First-principles data

At the SCAN level, FeSi-type RuGe (at 2 GPa) shows a calculated E$_g$ of 0.23 eV. Experimentally, RuGe (B20 cubic, P213) at ambient pressure has a band gap of 0.15 eV (ceramic, electrical resistivity).